## MgIn2HfO6 (P-3m1), (11-20) surface, 5.2 Å film
HSE06@PBE results
theoretical E_gap: 3.3 eV

## Pb2SnSiCl12 (C2)
HSE06@PBE results
theoretical E_gap: 3.5 eV

## SiO2 (100) surface (Pna2_1), 12.7 Å film
HSE results
theoretical E_gap: 4.0 eV
experimental value: bulk SiO2 (phase not stated): band gap 9.0 eV (300 K)

## intermetallic Ni2GaAl (110) surface (Fm-3m), 4.1 Å film
GGA-PBEsol results
theoretical E_gap: 0.0 eV

## wurtzite AlP (10-10) surface, 13.5 Å film
HSE results
remark: doubtful: the step to a band edge, which was taken from another method's bands, may not hold here
theoretical E_gap: 2.5 eV
experimental value: bulk AlP (zincblende, F-43m): band gap 2.45 eV (298 K, indirect)

## β-AlGaO3 (C2/m)
GW (G0W0@PBE) results
theoretical E_gap: 5.3 eV
experimental value: AlGaO3 (alloy, R-3c): band gap 6.45 eV (film, XPS energy-loss onset)

## W6Mo (C2/m), (110) surface, 13.0 Å film
GGA-PBE results
theoretical E_gap: 0.0 eV

## Zr3TiO8 (zirconium titanium oxide) (P-43m)
GW (G0W0@PBE) results
theoretical E_gap: 5.1 eV

## Bi3SbTe6 (Cm)
HSE06@PBE results
theoretical E_gap: 0.4 eV

## InAlAsSb (R3m), (11-20) surface, 7.9 Å film
WC results
theoretical E_gap: 0.0 eV

## L12 Pt3Mn (111) surface (Pm-3m), 11.3 Å film
r²SCAN results
theoretical E_gap: 0.0 eV

## GeBiSbSe4 (R3m), 2D form, 1 layer
LDA results
remark: doubtful: so small a gap may close between the k-points
theoretical E_gap: 0.1 eV